Compound & Space group & Case & measured & Theory & Remark & Result \\
\hline
GaAsS2Se2 & Pm & on the lattice of GaVS2Se2 & - & PBE+D3(BJ) & - & mean density of states in a window of roughly ±0.2 eV centred on EF 0.470 states/eV per atom \\
Ru₄SiGe & P6̄m2, #187 & - & - & GGA-PBE & - & mean density of states in a window of roughly ±0.2 eV centred on EF 1.299 states/eV per atom; near-EF spin polarization -33.47 %; largest atomic spin magnetic moment 0.636 μ_B \\
AlNb₄SiC₂ & Pm, #6 & under 20 GPa pressure & - & AM05 & - & mean density of states in a window of roughly ±0.2 eV centred on EF 0.365 states/eV per atom \\
intermetallic Hf₂AuAl₃ & R3̄m, #166 & (112̄0)-plane biaxial strain: -1.2% & - & vdW-DF-cx & - & mean density of states in a window of roughly ±0.2 eV centred on EF 0.697 states/eV per atom; ΔE vs. the undeformed cell 4.729 meV/atom; average in-plane normal stress (+ tensile, − compressive) -3.798 GPa \\
Pb₂SbVO₆ & Amm2, #38 & -1% uniaxial deformation along [010] & - & LAK & - & mean density of states in a window of roughly ±0.2 eV centred on EF 0.239 states/eV per atom; near-EF spin polarization 83.43 %; largest atomic spin magnetic moment 1.616 μ_B \\
scandium aluminum phosphide Sc₂AlP₃ & P6̄m2, #187 & under 5 GPa pressure & - & r²SCAN & - & mean density of states in a window of roughly ±0.2 eV centred on EF 0.158 states/eV per atom \\
iridium oxide & - & two-dimensional (2D) nanosheet & - & vdW-DF & - & mean density of states in a window of roughly ±0.2 eV centred on EF 0.901 states/eV per atom \\
titanium platinum nickel silicide TiPtNi₂Si₄ & Pm, #6 & (001)-plane biaxial strain: +1.6% & - & r²SCAN & - & mean density of states in a window of roughly ±0.2 eV centred on EF 0.322 states/eV per atom \\
AsRuO₃ & R3m, #160 & (0001)-plane biaxial strain: +1.6% & - & GGA-PBEsol & - & mean density of states in a window of roughly ±0.2 eV centred on EF 0.603 states/eV per atom; ΔE vs. the undeformed cell 4.123 meV/atom; average in-plane normal stress (+ tensile, − compressive) 3.255 GPa \\
WNbS₂Se₂ & P6̄m2, #187 & (0001)-plane biaxial strain: +1% & - & rev-vdW-DF2 & - & mean density of states in a window of roughly ±0.2 eV centred on EF 0.457 states/eV per atom \\
zirconium tungsten titanium silicide ZrW₂TiSi₄ & Pm, #6 & (001)-plane biaxial strain: -0.75% & - & WC & - & mean density of states in a window of roughly ±0.2 eV centred on EF 0.675 states/eV per atom \\
zirconium titanium hydride ZrTiH₂ & Pmmm, #47 & - & - & r²SCAN & - & mean density of states in a window of roughly ±0.2 eV centred on EF 0.466 states/eV per atom; Fermi-surface average of vF 3.303 10⁵ m/s \\
Zr3Cu & Pm-3m & -1.5% uniaxial strain along [111], other dimensions held & - & GGA-PBE & - & mean density of states in a window of roughly ±0.2 eV centred on EF 1.238 states/eV per atom; Fermi-surface average of vF 2.906 10⁵ m/s \\
SnGe & R-3m & - & - & GGA-PBE & doubtful & mean density of states in a window of roughly ±0.2 eV centred on EF 0.062 states/eV per atom \\
scandium titanium nitride ScTi₃N₄ & Pm3̄m, #221 & - & - & GGA-PBE & - & mean density of states in a window of roughly ±0.2 eV centred on EF 0.390 states/eV per atom; G_Hill 181.5 GPa; VRH Young's modulus 440.1 GPa; elastic tensor component C11 536.8 GPa; elastic tensor component C12 114.0 GPa; elastic tensor component C44 164.0 GPa \\
intermetallic PdAuSn₈ & C222, #21 & (001)-plane biaxial strain: +2% & - & r²SCAN & - & mean density of states in a window of roughly ±0.2 eV centred on EF 0.417 states/eV per atom; average in-plane normal stress (+ tensile, − compressive) 1.738 GPa \\
BaMnPBi & I-4m2 & on the lattice of BaMnPSb & - & GGA-PBEsol & - & mean density of states in a window of roughly ±0.2 eV centred on EF 0.599 states/eV per atom; largest atomic spin magnetic moment 2.945 μ_B \\
diniobium carbide & P3̄m1, #164 & +2.25% [112̄0]/[0001] shear strain & - & GGA-PBE & - & mean density of states in a window of roughly ±0.2 eV centred on EF 0.451 states/eV per atom; ΔE vs. the undeformed cell 1.041 meV/atom; shear stress σs 1.023 GPa \\
scandium zirconium carbide ScZr₂C₃ & I4/mmm, #139 & - & - & GGA-PBE & - & mean density of states in a window of roughly ±0.2 eV centred on EF 0.321 states/eV per atom \\
monoclinic titanium monoxide & - & (001)-plane biaxial strain: +2% & - & revTPSS & - & mean density of states in a window of roughly ±0.2 eV centred on EF 0.328 states/eV per atom \\
iridium & - & - & shear modulus 208 GPa (293 K), Young's modulus 527 GPa (dynamic), C11 600 GPa (single crystal, 294 K), C12 242 GPa (single crystal, 300 K) & GGA-PBE & - & mean density of states in a window of roughly ±0.2 eV centred on EF 0.962 states/eV per atom; Fermi-surface average of vF 7.588 10⁵ m/s; G_Hill 224.2 GPa; VRH Young's modulus 554.0 GPa; elastic tensor component C11 589.5 GPa; elastic tensor component C12 228.7 GPa \\
intermetallic Ag₄CuAl₅ & P6̄m2, #187 & +1.12% [112̄0]/[0001] shear strain & - & GGA-PBEsol & - & mean density of states in a window of roughly ±0.2 eV centred on EF 0.259 states/eV per atom; ΔE vs. the undeformed cell 0.259 meV/atom; shear stress σs 0.469 GPa \\
CaF2-type nickel disilicide & - & - & - & GGA-PBE & - & mean density of states in a window of roughly ±0.2 eV centred on EF 0.292 states/eV per atom; Fermi-surface average of vF 6.740 10⁵ m/s \\
intermetallic AuCu₂ & P3̄m1, #164 & - & - & revPBE & - & mean density of states in a window of roughly ±0.2 eV centred on EF 0.296 states/eV per atom; Fermi-surface average of vF 10.90 10⁵ m/s \\
sodium nickel palladium arsenide Na₄NiPdAs₄ & C2/m, #12 & - & - & GGA-PBEsol & - & mean density of states in a window of roughly ±0.2 eV centred on EF 0.178 states/eV per atom \\
intermetallic LaHg₂ & P6/mmm, #191 & - & - & GGA-PBE & - & mean density of states in a window of roughly ±0.2 eV centred on EF 0.760 states/eV per atom; Fermi-surface average of vF 5.089 10⁵ m/s \\
intermetallic Mn₂PdZn & P4/mmm, #123 & (001)-plane biaxial strain: +1.2% & - & AM05 & not the ground state & mean density of states in a window of roughly ±0.2 eV centred on EF 0.661 states/eV per atom; Fermi-surface average of vF 4.223 10⁵ m/s; near-EF spin polarization -42.32 %; largest atomic spin magnetic moment 3.615 μ_B \\
Heusler Co₂ZnGe & - & - & - & GGA-PBEsol & - & mean density of states in a window of roughly ±0.2 eV centred on EF 0.659 states/eV per atom; Fermi-surface average of vF 2.563 10⁵ m/s; largest atomic spin magnetic moment 0.000 μ_B \\
TiTaC2 & R-3m & +3% biaxial strain in the (0001) plane, other dimensions held & - & GGA-PBE & - & mean density of states in a window of roughly ±0.2 eV centred on EF 0.309 states/eV per atom; Fermi-surface average of vF 6.401 10⁵ m/s \\
strontium zirconium ruthenium oxide Sr₂ZrRuO₆ & P4/mmm, #123 & - & - & GGA-PBEsol & not the ground state & mean density of states in a window of roughly ±0.2 eV centred on EF 0.381 states/eV per atom; near-EF spin polarization 6.92 %; largest atomic spin magnetic moment 0.983 μ_B \\
β-FeB & Pnma & +1.6% biaxial strain in the (001) plane, other dimensions held & unstrained FeB (Pnma): ordered moment 1.1 μB (for Fe, 4 K, magnetisation) & GGA-PBEsol & - & mean density of states in a window of roughly ±0.2 eV centred on EF 0.819 states/eV per atom; near-EF spin polarization -72.99 %; largest atomic spin magnetic moment 1.221 μ_B; ΔE vs. the undeformed cell 8.013 meV/atom; average in-plane normal stress (+ tensile, − compressive) 10.53 GPa \\
PtFe₃SeTe₃ & P3m1, #156 & - & - & revTPSS & doubtful & mean density of states in a window of roughly ±0.2 eV centred on EF 0.881 states/eV per atom \\